DFT results

Formula	Symmetry	System	Method	Remark	Result	expt.
ScGaAlN3	Cmc21, #36	Mg-on-Sc substitution, 1 in 4	HLE17	-	calculated largest Eg near the Fermi energy 3.143 eV; calculated gap between the highest occupied and lowest unoccupied levels 0.000 eV	-
InAlGa6Sb8	Pm, #6	close pair	HSE	-	calculated largest Eg near the Fermi energy 0.776 eV; calculated gap between the highest occupied and lowest unoccupied levels 0.776 eV; defect–defect interaction energy (negative if attractive) 0.002 eV	-
Mg2Zn5O7	Imm2	neutral Zn vacancy (site 3 of 3), 28-atom cell	M06-SX	-	calculated largest Eg near the Fermi energy 1.637 eV; calculated gap between the highest occupied and lowest unoccupied levels 0.000 eV; M_tot per cell 1.999 μ_B; maximum local spin moment 0.411 μ_B	-
SrLu2O4	I41/amd, #141	-	GGA-PBEsol	-	calculated largest Eg near the Fermi energy 3.161 eV; calculated gap between the highest occupied and lowest unoccupied levels 3.161 eV	-
wurtzite-derived ZnTiN2	-	vanadium-on-Ti substitution, 1 in 8	HSE	doubtful	calculated largest Eg near the Fermi energy 2.018 eV	-
hexagonal ZnIn2S4	P-3m1, #164	As-on-S substitution (site 1 of 4), 1 in 24	DD-r2SCANH	doubtful: the cells may differ in a second way, such as a distortion that only some of them made, so their differences needn't come from the stated change	calculated largest Eg near the Fermi energy 0.662 eV; M_tot per cell 1 μ_B; maximum local spin moment 0.201 μ_B	undoped ZnIn2S4 (phase not stated): band gap 2.2 eV
SnTeS4	Pmn21	Ga substituting for Te, 1 in 4	HSE06+D3(BJ)	doubtful	calculated largest Eg near the Fermi energy 0.948 eV; M_tot per cell 0.000 μ_B; maximum local spin moment 0.000 μ_B	-
open-framework Si (Si24)	Cmcm	Ti substituting for Si (site 3 of 3), 1 in 36	LDA	-	calculated largest Eg near the Fermi energy 0.326 eV; calculated gap between the highest occupied and lowest unoccupied levels 0.326 eV	undoped Si (Si24, Cmcm): band gap 1.35 eV (quasi-direct)
wolframite-type ScTaO4	-	Li-on-Sc substitution, 1 in 4	LDA	-	calculated largest Eg near the Fermi energy 3.582 eV; calculated gap between the highest occupied and lowest unoccupied levels 0.069 eV	-
Li2B2S5	Cmcm	Ge substituting for B, 1 in 8	PBEsol+D3(BJ)	doubtful	calculated largest Eg near the Fermi energy 1.040 eV	-
LuSi2NbO8	I-4	-	DD-r2SCANH	-	calculated largest Eg near the Fermi energy 5.044 eV; calculated gap between the highest occupied and lowest unoccupied levels 5.044 eV	-
Cu2B2S3Se	C2, #5	Pd-on-Cu substitution, 1 in 8	LC-ωPBE	doubtful	calculated largest Eg near the Fermi energy 6.095 eV	-
GaS	R-3m, #166	Cu-on-Ga substitution, 1 in 14	DD-r2SCANH	-	calculated largest Eg near the Fermi energy 1.530 eV; calculated gap between the highest occupied and lowest unoccupied levels 1.286 eV	GaS (3-layer polytype, R-3m): band gap 2.55 eV (film, room-temperature photoluminescence)
Cu2InAlO4	Pmma, #51	-	DD-PBE0	-	calculated largest Eg near the Fermi energy 2.703 eV; calculated gap between the highest occupied and lowest unoccupied levels 2.703 eV	-
Sn2GeS3Se3	P3m1, #156	-	DD-r2SCANH	-	calculated largest Eg near the Fermi energy 1.056 eV; calculated gap between the highest occupied and lowest unoccupied levels 1.056 eV	-
Na2LaBiTe4	P2/m, #10	Sr-on-La substitution, 1 in 4	HSE	doubtful: the k-mesh, or the interpolation on it, may be too coarse	calculated largest Eg near the Fermi energy 1.738 eV	-
CuTiO3	P-1, #2	F-on-O substitution (site 3 of 3), 1 in 18	LDA	-	calculated largest Eg near the Fermi energy 1.489 eV; calculated gap between the highest occupied and lowest unoccupied levels 0.000 eV	-
BiTe	P-3m1	-	ωB97X	doubtful	calculated largest Eg near the Fermi energy 2.493 eV; calculated gap between the highest occupied and lowest unoccupied levels 2.493 eV	-
NaSO2Br	P21/m, #11	neutral S-on-Br antisite defect, 30-atom cell	MS-B86bl	doubtful	calculated largest Eg near the Fermi energy 1.117 eV	-
Ba2Zr3O8	C2/m, #12	neutral interstitial Li, 26-atom cell	HSE	-	calculated largest Eg near the Fermi energy 5.023 eV; calculated gap between the highest occupied and lowest unoccupied levels 0.000 eV	-
InAlP2	Cm, #8	As-on-P substitution (site 1 of 6), 1 in 18	evGW0@r2SCAN	-	calculated largest Eg near the Fermi energy 2.142 eV; calculated gap between the highest occupied and lowest unoccupied levels 2.142 eV	In0.5Al0.5P (zincblende random alloy, F-43m): smallest direct gap 2.6 eV (film, low-temperature optical absorption)
Hf4S3Se5	Pm, #6	neutral Hf monovacancy (site 1 of 4), 24-atom cell	rev-vdW-DF2	doubtful: the cell, or its vacuum, may be too small for this result	calculated largest Eg near the Fermi energy 0.454 eV; calculated gap between the highest occupied and lowest unoccupied levels 0.000 eV	-
SnGeSeTe	P3m1, #156	Cl-on-Se substitution (site 2 of 3), 1 in 9	HSE	-	calculated largest Eg near the Fermi energy 0.525 eV; calculated gap between the highest occupied and lowest unoccupied levels 0.000 eV	-
HfZrSSe3	P2/m, #10	-	r2SCAN+rVV10	-	calculated largest Eg near the Fermi energy 0.561 eV; calculated gap between the highest occupied and lowest unoccupied levels 0.561 eV	-